Calculated properties

PBEsol gives orthorhombic GeAl [No. 65] a density of 4.752 g/cm³, a mean distance to the nearest neighbour of 2.819 Å, a lattice constant a of 2.849 Å, a lattice constant b of 5.023 Å, a lattice constant c of 4.864 Å and a mean distance from the Ge site to its 10 nearest neighbours of 2.852 Å.

HSE06@PBE predicts that Li16TaNbP8O [R3] (+1.5% biaxial strain in the (0001) plane) (remark: doubtful: the k-points may have missed a band edge, or a crossing of bands) has a calculated band gap of 2.50 eV.

PET-MAD-S 1.6 (machine-learned potential) gives hexagonal Al$_3$Cd [No. 187] a volume of 17.6 Å³/atom.

r2SCAN gives InScAl2Sb4 [Pmm2] (remark: doubtful: it includes the strain energy of another functional's geometry) an energy of formation of -0.31 eV/atom.

SevenNet-l3i5+D3(BJ) (machine-learned potential) predicts that tetragonal TiPbO$_3$ has an energy relative to the Pm-3m structure of -17.95 meV/atom.

PBE predicts that tetragonal TaVC$_2$ [No. 123] has a density of 10.33 g/cm³, a mean distance to the nearest neighbour of 2.169 Å, a lattice constant a of 3.079 Å, a lattice constant c of 4.338 Å and a mean distance from the V site to its 6 nearest neighbours of 2.175 Å.

PBEsol predicts that tetragonal AgAuCa$_2$Sb$_4$ [No. 115] has a volume of 24.1 Å³/atom.

LDA gives trigonal GaInN$_2$ [No. 156] (remark: without LO-TO splitting) a top optical phonon of 666 cm-1.

PET-OMat-S (machine-learned potential) gives tetrataenite (FeNi) (+0.75% uniaxial strain along [001]) a volume of 11.2 Å³/atom. When unstrained FeNi (P4/mmm) is measured, the volume is 11.49 Å³/atom (diffraction).

PBE gives B1 PbTe a shear modulus (Hill average) of 23.98 GPa, a Young's modulus (Hill average) of 59.56 GPa, an elastic constant C11 of 104.2 GPa, an elastic constant C12 of 5.55 GPa and an elastic constant C44 of 14.11 GPa. As measured, it has a shear modulus of 22.6 GPa, a Young's modulus of 56 GPa (cubic, 293 K, polycrystal average from single-crystal data), a C11 of 108 GPa (NaCl structure, single crystal, 298 K, ultrasonic), a C12 of 7 GPa (single crystal, 300 K) and a C44 of 13.22 GPa (single crystal, 300 K).

HSE06 gives orthorhombic FeNa$_2$O$_4$ [No. 63] a calculated band gap of 2.86 eV.

HSE06 gives tetragonal TiCaO$_3$ a calculated band gap of 3.89 eV. In the lab, TiCaO3 (orthorhombic perovskite, Pnma) shows a band gap of 3.62 eV (powder, 300 K, UV-vis diffuse reflectance).

r2SCAN predicts that NaSn2As2 [R-3m] (-0.75% biaxial strain in the (0001) plane) has a density of states within about 0.2 eV of the Fermi level of 0.277 states/eV per atom, an energy relative to the unstrained cell of 1.136 meV/atom and a mean in-plane stress, positive in tension of -0.932 GPa.

PBEsol gives trigonal Sn$_3$Cu$_2$Ni$_6$Pd [No. 164] (at 6 GPa) a change in volume of -3.090 %.

PET-OMAD-S+D3(BJ) (machine-learned potential) predicts that B2NP [P-6m2] (remark: without LO-TO splitting) has a top optical phonon of 1356 cm-1.

PBEsol+SOC predicts that fluorite ThO$_2$ has a volume of 14.3 Å³/atom. In experiments on it, the volume is 14.57 Å³/atom (diffraction).

PBEsol predicts that orthorhombic TaLaN$_2$O [No. 69] (+2% uniaxial strain along [010], other dimensions held) has a calculated band gap of 0.61 eV. In experiments on unstrained TaLaN2O (perovskite), the optical gap is 2.0 eV (powder, 298 K, diffuse reflectance onset).

PBE predicts that spinel Ga$_2$CdO$_4$ (+2% uniaxial strain along [110]) (remark: doubtful: the k-points may have missed a band edge, or a crossing of bands) has a calculated band gap of 1.53 eV. In the lab, unstrained Ga2CdO4 (Fd-3m) shows a band gap of 3.5 eV (powder, diffuse reflectance).

TPSS predicts that rhombohedral Ni$_4$MgS$_6$ [No. 148] has a calculated band gap of 0.00 eV.

r2SCAN predicts that monoclinic Th$_2$N$_2$BrCl [No. 11] (remark: doubtful) has a hole mass (harmonic mean over directions) of 1.153 m_e.

r2SCAN predicts that cubic AgRbF$_3$ [No. 221] (+0.5% uniaxial strain along [111]) has a volume of 16.5 Å³/atom. In the lab, unstrained AgRbF3 (I4/mcm) shows a volume of 16.94 Å³/atom (diffraction).

PBEsol gives monoclinic TiSiO$_4$ [No. 5] (+2% biaxial strain in the (010) plane) (remark: doubtful) a mean electron mass of 2.02 m_e.

SevenNet-0 (machine-learned potential) gives monoclinic Bi$_2$Co$_3$S$_2$ [No. 12] a volume of 19.9 Å³/atom.

HSE06 gives a freestanding sheet of ScAsSe$_2$Te (remark: doubtful) an electron affinity of 4.24 eV.

LDA predicts that hexagonal ReTi$_3$S$_4$Se$_4$ [No. 187] (remark: doubtful: it includes the strain energy of another functional's geometry) has an energy of formation of -0.94 eV/atom.

PBEsol+D3(BJ) predicts that Cs2PbSnI6 [P4/mmm] (remark: doubtful: it includes the strain energy of another functional's geometry) has an energy of formation of -1.40 eV/atom.

PBE predicts that cubic Ga$_5$Ca [No. 216] has a volume of 20.6 Å³/atom.

HSE06 predicts that orthorhombic VTe [No. 63] has a largest spin moment on one atom of 2.394 μB.

r2SCAN predicts that a freestanding sheet of WSe$_2$ has an electron affinity of 3.68 eV.

LDA predicts that monoclinic VTiSi$_4$ [No. 13] (+2% uniaxial strain along [100]) has a volume of 13.0 Å³/atom.

PBE predicts that monoclinic CuCoHf$_4$ [No. 12] (+1.5% uniaxial strain along [010], other dimensions held) has a net moment of 0.12 μB/atom.

PBEsol predicts that trigonal AlLiS$_2$ [No. 156] has a bulk modulus of 43 GPa.